DFT results

* K5AgS3 [P-62m]: PBEsol lowest optical phonon at the zone centre (negative if imaginary) 32.30 cm⁻¹
* alpha-cristobalite SiO2 [P43212], at 5 GPa: Tersoff (force field) volume 14 Å³ per atom [measured: SiO2 (P41212) at ambient pressure: volume = 14.36 Å³/atom (301 K, diffraction)]
* InGaN2 [P3m1], +2% biaxial strain in the (0001) plane: PET-OMat-S (machine-learned potential) energy relative to the unstrained cell 9.503 meV/atom, mean in-plane stress, positive in tension 5.191 GPa
* In3GaSe2S2 [R3m], -0.5% biaxial strain in the (0001) plane: PBE+D3(BJ) mean electron mass 0.12 electron masses
* SbNbS4 [I-4]: r²SCAN+D3(BJ) calculated band gap 0.6 eV
* VNb₂CN₂ [I4mm]: PBE resistivity times mean free path, ρλ (in the basal plane) 5.542 10⁻¹⁶ Ω m²
* In₄N₃P [Pmm2]: r2SCAN energy of formation -0.1 eV per atom
* HgZnO2 [P3m1]: MACE-MPA-0 (machine-learned potential) energy of formation -0.9 eV per atom